cubic Cs2PoI6 [#225] / optB88-vdW / V/N: 47.2 Å3/atom [experiment: volume = 45.52 Å³/atom (diffraction)]
tetragonal Ba2RuCdN [#123], using the Ba2RuZnN cell parameters / GAM / DOS within ~0.2 eV of E_F: 0.593 states/eV per atom
monoclinic Hg3SbI3 [#6] / r2SCAN / average distance from the Sb site to its 4 nearest neighbors: 2.714 angstrom
orthorhombic Ru6Cd5P [#71], under 10 GPa / HSE06 / magnetization M: 0.41 μB/atom
rhombohedral CdSnO3 [#148], using the MgSnO3 cell parameters / PET-MAD-S 1.6 (machine-learned potential) / C44: 46.99 GPa / ν_VRH: 0.400 / v_L (polycrystal): 6.260 km s⁻¹ / polycrystalline transverse sound velocity: 2.552 km s⁻¹ / elastic Debye temperature θ_D: 383.3 K [experiment: unstrained CdSnO3 (perovskite structure, Pnma): longitudinal speed of sound = 6.33 km/s (polycrystal), transverse speed of sound = 3.38 km/s (polycrystal)]
monoclinic Cu2ZnSnS3Se [#9], biaxial ε_∥ = +3%, (001) plane / PET-MAD-S 1.6 (machine-learned potential) / V/N: 21.5 Å3/atom
ScCo2Sn [P4/mmm], P4/mmm order with 67% unlike pairs / MACE-MPA-0 (machine-learned potential) / V/N: 14.9 Å3/atom [experiment: ScCo2Sn (Fm-3m): volume = 14.81 Å³/atom (diffraction)]
trigonal RuCoAg2Al6 [#156], using the RuCoCu2Al6 cell parameters / PBEsol / DOS within ~0.2 eV of E_F: 0.315 states/eV per atom / arithmetic mean of the Voigt and Reuss shear moduli: 83.14 GPa / E_VRH: 216.6 GPa / C11: 286.5 GPa / C12: 133.8 GPa / C13: 112.6 GPa
Hf5In3 [Cmmm] / r2SCAN / V/N: 21.6 Å3/atom
tetragonal Cs4RbAuO2S [#123] / SevenNet-0 (machine-learned potential) / min. optical phonon freq. at Γ (imag. as negative): 21.63 cm-1
rhombohedral Sr2AsBr [#166], using the Sr2AsCl cell parameters / HISS / C13: 26.27 GPa / C33: 48.40 GPa / C44: 25.06 GPa / ν_VRH: 0.253 / v_L (polycrystal): 3.963 km s⁻¹ / polycrystalline transverse sound velocity: 2.279 km s⁻¹
tetragonal Hf3B2 [#127] / r2SCAN / DOS within ~0.2 eV of E_F: 0.876 states/eV per atom
tetragonal ZnSnSb2 [#122], uniaxial strain ε = +3% along [100] / HISS / V/N: 31.5 Å3/atom
Hg2Zn3S2Te3 [R3m], +3% uniaxial strain along [1-100] / r2SCAN / unit-cell parameter c: 52.16 angstrom / calculated density: 6.236 g/cc / average nearest-neighbour interatomic distance: 2.530 angstrom / shortest Zn–X distance (X in the first shell): 2.314 angstrom / longest Zn bond length in the first coordination shell: 2.656 angstrom / strain averaged over the two transverse directions: -0.928 %
tetragonal ordered Lu2Sn0.5Si0.5S [#119] / PBEsol / DOS within ~0.2 eV of E_F: 0.231 states/eV per atom
monoclinic ZnTiGeO5 [#15] / MACE-MPA-0 (machine-learned potential) / arithmetic mean of the Voigt and Reuss shear moduli: 57.25 GPa / E_VRH: 150.4 GPa / ν_VRH: 0.314 / v_L (polycrystal): 6.930 km s⁻¹ / polycrystalline transverse sound velocity: 3.610 km s⁻¹ / elastic Debye temperature θ_D: 517.4 K